Simulation summary

When ordered Ge0.25Si0.75 [P3m1, #156] (-3% equibiaxial strain in (0001)) is calculated with CHGNet 0.3.0 (machine-learned potential) (remark: without LO-TO splitting), the highest phonon wavenumber at q = 0 (without LO–TO splitting) is 361 cm⁻¹. Measurements on Ge0.25Si0.75 (diamond-type random alloy, Fd-3m) find a highest zone-centre phonon of 502 cm⁻¹ (film, 300 K, Raman scattering).
When Ga2AlN3 [P3m1] (+2.4% uniaxial strain along [0001], other dimensions held) is calculated with DFT-PBEsol, the total energy per atom referenced to zero strain is 7.709 meV per atom and the uniaxial normal stress (compression negative) is 9.347 GPa.
When Au [Fm-3m] is calculated with DFT-PBE, the incompressibility is 140 GPa. As measured, it has a bulk modulus of 173.2 GPa (300 K).
When TiCo6Ge6 [P6/mmm, #191] (-1.5% equibiaxial strain in (0001)) is calculated with DFT-PBEsol, the lattice strain perpendicular to the (0001) planes is 0.852 %.
We ran DFT-PBE on La2AgGaSb4 [P-4m2] and found that its density of states N(E) averaged over approximately EF ± 0.2 eV is 0.423 states/eV per atom.
We ran rSCAN on LaCuPb [P6_3/mmc, #194] (remark: doubtful) and found that its density of states N(E) averaged over approximately EF ± 0.2 eV is 0.222 states/eV per atom.
When Ba5Co2BiO10 [Cm, #8] is calculated with PBE+U, the a is 7.916 angstrom, the lattice parameter b is 7.917 angstrom, the unit-cell edge length c is 10.50 angstrom and the β (conventional cell) is 112.1 °.
When CuZnS2 [P-4m2, #115] (+2% equibiaxial strain in (110)) is calculated with DFT-PBE, the lattice strain perpendicular to the (110) planes is -2.829 %.
We ran DFT-PBEsol on CsCl-type AuZn and found that its a is 3.124 angstrom, its mass density is 14.29 g cm⁻³ and its mean nearest-neighbour (NN) spacing is 2.706 angstrom. In experiments on it, a = 3.152 Å (CsCl type (B2)).
When Pt2CuIn [P4/mmm, #123] is calculated with MACE-MPA-0 (machine-learned potential), the atomic volume is 15.9 Å³/atom.
We ran WC on K2P4S7 [C2/c, #15] and found that its computed E_gap is 1.49 eV.
We ran MACE-MPA-0 (machine-learned potential) on Nb4AsP3 [C2] (-1% uniaxial strain along [010]) and found that its atomic volume is 15.9 Å³/atom.